First-principles data

At the GGA-PBEsol level, orthorhombic InFeNP (No. 25) (-1.5% biaxial strain parallel to (001)) shows a V/N of 14.9 Å³/atom.
At the PBEsol+U level, tetragonal lead titanium tin oxide Pb2TiSnO6 (No. 123) shows a V/N of 12.9 Å³/atom.
When WN (P-6m2) is measured, the volume is 10.23 Å³/atom (diffraction). According to r2SCAN meta-GGA, hexagonal WN (No. 187) has a V/N of 10.2 Å³/atom.
According to GGA-PBE, orthorhombic ordered YTa0.5Nb0.5O4 (No. 21) (at 3 GPa) has a V/N of 14.6 Å³/atom.
At the PBE+D3(BJ) level, trigonal AuSbAsCl (No. 156) shows a V/N of 22.8 Å³/atom.
At the PET-OMat-S (machine-learned potential) level, orthorhombic intermetallic Fe2RhCo (No. 63) (-1.5% biaxial strain parallel to (001)) shows a V/N of 12.4 Å³/atom.
At the MACE-MPA-0 (machine-learned potential) level, orthorhombic CoZrN2Cl (No. 22) (+1.2% biaxial strain parallel to (001)) (remark: doubtful) shows a V/N of 14.9 Å³/atom.
At the vdW-DF2 level, hexagonal ordered Hg0.5Zn0.5Te (No. 186) shows a V/N of 37.4 Å³/atom.